Computed values

At the DFT (r2SCAN) level, hexagonal WC (+1.5% isotropic strain within the (11-20) plane) shows an atomic volume of 11 Å³/atom. In the lab, unstrained WC (P-6m2) shows a volume of 10.38 Å³/atom (diffraction).
According to MS-B86bl, LiAlS₂ (I-42d, no. 122) has an atomic volume of 20 Å³/atom.
According to DFT-PBEsol, CsLiMgO₂ (C2/m, no. 12) has an atomic volume of 15 Å³/atom.
At the hybrid DFT (HSE06) level, In3GaS3Se3 (R3) shows an atomic volume of 23 Å³/atom.
At the DFT (r2SCAN) level, TaAgPtZn (I-4m2, no. 119) shows an atomic volume of 16 Å³/atom.
At the DFT (LDA) level, Pd₃Al₂ (I4/mmm, no. 139) shows an atomic volume of 14 Å³/atom.
According to DFT (r2SCAN), LaCuGe₂Si (I4mm, no. 107) has an atomic volume of 19 Å³/atom.
At the hybrid DFT (HSE06) level, Mg₄SeTe₃ (R3m, no. 160) shows an atomic volume of 32 Å³/atom.